Calculated properties

Crystal	Space group	System	measured	Method	Remark	Result
thortveitite-type magnesium pyroarsenate	C2/m, no. 12	-	-	GGA-PBEsol	-	theoretical smallest valence-to-conduction band gap at the same k-point 3.188 eV
Ge5Si7	P3m1	-	-	PW91	-	ΔEf 0.04 eV atom⁻¹
SnPb₃Ge₄	P4̄3m, no. 215	-	-	GGA-PBE	-	D(E) averaged from about 0.2 eV below to about 0.2 eV above EF 0.134 states/eV per atom
Y₂GaAl₂N₅	R3m, no. 160	-	-	PET-OMAD-S (machine-learned potential)	without LO-TO splitting	ω_max(Γ) 782 cm⁻¹
MoWS₂Te₂	P6̄m2, no. 187	ε_biax = -0.75% in the (0001) plane	-	PBE+D3(BJ)	-	lowest zone-center optical phonon frequency (negative if imaginary) 29.98 cm⁻¹
antimony(III) telluride	Pnma, no. 62	-	Sb2Te3 (rhombohedral, R-3m): highest zone-centre phonon 165 cm⁻¹ (Raman spectroscopy)	PBE+D3(BJ)	without LO-TO splitting	ω_max(Γ) 166 cm⁻¹
silica	P6₃22, no. 182	ε_biax = -1.5% in the (112̄0) plane	-	CHGNet 0.3.0 (machine-learned potential)	-	strain energy 1.474 meV per atom; direction-averaged in-plane stress σip (positive for tension) -0.841 GPa
Ta₃AlC₂ MAX phase	-	-	-	GGA-PBEsol	-	D(E) averaged from about 0.4 eV below to about 0.4 eV above EF 0.204 states/eV per atom
LaFe₂Si₂	I4/mmm, no. 139	-	-	GGA-PBE	-	D(E) averaged from about 0.2 eV below to about 0.2 eV above EF 0.688 states/eV per atom; polarization-averaged intraband plasma energy 3.375 eV; free-carrier plasma energy in the ab plane 2.678 eV; intraband plasma energy for polarisation parallel to the c axis 4.453 eV; (ρλ)_avg over directions 15.51 10⁻¹⁶ Ω m²; basal-plane ρλ 23.89 10⁻¹⁶ Ω m²
MgZnO₂	Cm, no. 8	-	Mg0.5Zn0.5O (alloy): band gap 4.5 eV (film)	PBE0@PBE	-	theoretical band-gap energy 4.32 eV
Cs₂CuF₄	I4/mmm, no. 139	-	-	optB88-vdW	-	theoretical band-gap energy 0.00 eV
Mg2TiGeO6	R3	on the lattice of Mg2SnGeO6	-	r2SCAN meta-GGA	doubtful	directionally averaged hole effective mass (harmonic mean) 4.396 m_0
Mg₂ScTaO₆	P4/mmm, no. 123	-	-	GGA-PBEsol	doubtful	directionally averaged hole effective mass (harmonic mean) 1.736 m_0
Pb₂HfTiO₆	P2₁/c, no. 14	-	-	mBJ	-	theoretical smallest valence-to-conduction band gap at the same k-point 2.020 eV
Sr₂PtTeO₆	I4/m, no. 87	+1.5% biaxial strain parallel to (100), zero out-of-plane strain	-	GGA-PBE	-	direction-averaged in-plane stress σip (positive for tension) 4.523 GPa
NaHZr₂O₅	Cm, no. 8	using the NaHTi₂O₅ cell parameters	-	HSEsol	-	theoretical band-gap energy 3.46 eV
rock-salt NbC	Fm-3m	-	volume 11.16 Å³/atom (diffraction)	GGA-PBEsol	-	average volume per atom 11.0 Å³ per atom
ZrNiSi₂	Pmn2₁, no. 31	ε_biax = -1.5% in the (100) plane	-	GGA-PBE	-	theoretical band-gap energy 0.00 eV
WMoO₆	P4/mmm, no. 123	-	-	GGA-PBEsol	-	average volume per atom 13.7 Å³ per atom
Bi₂Te	P3̄m1, no. 164	-	-	PBE+D3(BJ)	-	average volume per atom 33.5 Å³ per atom
Si₂CGe	P3m1, no. 156	uniaxial [0001] strain of -2.25%	-	GFN1-xTB (tight binding)	-	D(E) averaged from about 0.4 eV below to about 0.4 eV above EF 0.081 states/eV per atom; strain energy 5.732 meV per atom; stress along the uniaxial loading direction (positive for tension) -5.164 GPa
Pb₂SiGe₃	P3m1, no. 156	-	-	GGA-PBE	-	cell length a 4.333 Å; lattice parameter c 10.82 Å; crystal density 6.234 g/cc; avg. NN distance rNN 2.627 Å; shortest Pb–X distance (X in the first shell) 2.719 Å; first-shell Pb bond distance (max.) 2.758 Å
Ti₈Al₄CN₃	P3̄m1, no. 164	-	-	WC	doubtful: it includes the strain energy of another functional's geometry	ΔEf -1.27 eV atom⁻¹
cubic perovskite rubidium zinc fluoride	-	ε_biax = +0.5% in the (111) plane	-	PW91	-	CBM effective mass 0.42 m_0
AlLuO3	P21/m	-	-	r2SCAN meta-GGA	-	ΔEf -3.54 eV atom⁻¹
wurtzite silicon carbide	-	B4-type starting model	SiC (phase not stated): static permittivity 9.72 (300 K)	GGA-PBEsol	-	static dielectric constant κ 10.7
BeCd4Zn3Se8	Pm	-	-	HSE06@PBE	-	theoretical smallest valence-to-conduction band gap at the same k-point 1.961 eV
Li₂AgSn	F4̄3m, no. 216	pressure: 5 GPa	Li2AgSn (F-43m) at ambient pressure: volume 17.58 Å³/atom (diffraction)	PBEsol+D3(BJ)	-	average volume per atom 15.1 Å³ per atom
BaNCTeCl	P2₁/m, no. 11	-	-	mBJ	-	CBM effective mass 1.93 m_0
SnPbZr₂O₆	Pmm2, no. 25	-	-	GGA-PBE	-	cell length a 4.130 Å; unit-cell edge length b 8.305 Å; lattice parameter c 4.346 Å; crystal density 6.733 g/cc; avg. NN distance rNN 2.130 Å; shortest Zr–X distance (X in the first shell) 1.964 Å
K2NaGaAs2	Ibam	-3% biaxial strain in the (001) plane, other dimensions held	-	PBE0@PBE	-	theoretical band-gap energy 2.56 eV
Ba₂TiPbO₆	P4/mmm, no. 123	-	-	WC	-	CBM effective mass 0.27 m_0